Simulation summary

1. Mo, +3% strain along [001], no Poisson relaxation: LAK DOS within ~0.2 eV of EF 0.556 states/eV per atom, average Fermi velocity 7.891 10⁵ m/s, unscreened plasma energy averaged over polarisation directions 7.753 eV, ab-plane unscreened plasma frequency 7.774 eV, Drude plasma energy ħω_p along the c axis 7.709 eV, ρ0λ averaged over transport directions 7.258 10⁻¹⁶ Ω m²; vs expt.: Mo (Im-3m): product of resistivity and mean free path = 6.2 10⁻¹⁶ Ω m² (film, 295 K, by Fuchs' model, Fuchs-Sondheimer fit of resistivity against thickness); unstrained Mo (Im-3m): plasma energy = 7.5 eV, plasma energy = 7.46 eV (by Drude fit to optical constants)
2. Au3Ni (P4/mmm), (001) in-plane biaxial strain of -4.5%: DFT-HSE06 DOS within ~0.2 eV of EF 0.398 states/eV per atom, average Fermi velocity 6.743 10⁵ m/s, strain energy 14.16 meV per atom, average in-plane stress (tensile positive) -3.755 GPa
3. SnSi3 (P-3m1), in the unit cell of GeSi3: DFT-PBEsol DOS within ~0.2 eV of EF 0.143 states/eV per atom
4. Ga2MgSr (R3m): DFT-r2SCAN DOS within ~0.2 eV of EF 0.451 states/eV per atom, average Fermi velocity 4.789 10⁵ m/s, unscreened plasma energy averaged over polarisation directions 3.623 eV, ab-plane unscreened plasma frequency 3.134 eV, ρ0λ averaged over transport directions 21.62 10⁻¹⁶ Ω m², product of resistivity and electron mean free path in the ab plane 27.08 10⁻¹⁶ Ω m²
5. Ga2BiAs (R3m): DFT-PBEsol DOS within ~0.2 eV of EF 0.120 states/eV per atom, Hill-averaged shear modulus GH 25.62 GPa, Hill Young's modulus EH 65.93 GPa, C11 87.56 GPa, C12 36.26 GPa, C13 29.33 GPa
6. Zn4HfAg (P6/mmm): DFT-HSE06 DOS within ~0.2 eV of EF 0.333 states/eV per atom
7. MoTiCN (Pmm2): HISS DOS within ~0.2 eV of EF 0.394 states/eV per atom, average Fermi velocity 3.390 10⁵ m/s
8. AuPd2RhMg4 (R-3m): vdW-DF-cx DOS within ~0.2 eV of EF 0.422 states/eV per atom
9. Co2TaB4 (Immm): optB88-vdW DOS within ~0.2 eV of EF 0.294 states/eV per atom
10. Sc3Te (Cmcm), in the unit cell of Sc3Se: DFT-PBEsol DOS within ~0.2 eV of EF 1.016 states/eV per atom
11. CuAg2AsTe4 (I-4), (110) in-plane biaxial strain of -1%: DFT-r2SCAN DOS within ~0.2 eV of EF 0.210 states/eV per atom, strain energy 1.306 meV per atom, average in-plane stress (tensile positive) -0.717 GPa
12. YBa3 (Fm-3m): DFT-PBEsol DOS within ~0.2 eV of EF 1.223 states/eV per atom, average Fermi velocity 2.870 10⁵ m/s, unscreened plasma energy averaged over polarisation directions 2.634 eV, ρ0λ averaged over transport directions 25.39 10⁻¹⁶ Ω m²